Simulation summary

Compound, Space group, Functional, Bulk modulus [GPa], observed
monoclinic ordered NaInSe₀.₅Te₁.₅, "C2, monoclinic", r2SCAN, 22, -
scheelite-type YVO₄, "I4₁/a, tetragonal", r2SCAN, 155, "bulk modulus 138 GPa (powder, high-pressure XRD)"
trigonal Mg₂LaAs₂, "P-3m1, trigonal", PET-OMat-S (machine-learned potential), 63, -
trigonal HfTe₂, "P-3m1, trigonal", PET-OMAD-S (machine-learned potential), 27, -
trigonal LaMgNi₂Ga₂, "P-3m1, trigonal", PBEsol, 92, -
Mg2PbSnTe4, P2/m, PET-MAD-S 1.6 (machine-learned potential), 42, -
tetragonal W₄Cr, "I4/m, tetragonal", PBEsol, 311, -
cubic ordered InAs₀.₂₅P₀.₇₅, "Pm-3m, cubic", PBEsol, 80, -
tetragonal ScAu₂Si₂, "I4/mmm, tetragonal", PBEsol, 132, -
hexagonal CuAg, "P-6m2, hexagonal", PBEsol, 135, -
trigonal CaNi₂PdZn₂, "P-3m1, trigonal", MACE-MPA-0 (machine-learned potential), 66, -
tetragonal Au₂CdSiTe₄, "I-42m, tetragonal", PBEsol, 55, -
Ti2VC3, Immm, HISS, 317, -
Cu6SeS3, R3, MACE-MPA-0 (machine-learned potential), 59, -
monoclinic ordered Sc₀.₄In₀.₄Ga₀.₂N, "C2/m, monoclinic", PBEsol, 197, -
monoclinic ordered Mg₀.₅Cd₀.₂₅Zn₀.₂₅Se₀.₅S₀.₅, "Cm, monoclinic", PBEsol, 56, -